DFT results

When a 2D sheet of SnSSe is calculated with GGA-PBEsol (remark: doubtful), the ionization potential is 6.3 eV.

When a 2D sheet of tellurium(IV) oxide is calculated with PBEsol+SOC, the theoretical band gap is 2.4 eV.

When MnZn3 (No. 221) is calculated with GGA-PBE (remark: not the ground state), the volume is 14 Å³/atom. In the lab, it shows a volume of 14.38 Å³/atom (diffraction).

When SnTiS4 (No. 164) is calculated with PET-OMAD-S+D3(BJ) (machine-learned potential), the volume is 19 Å³/atom.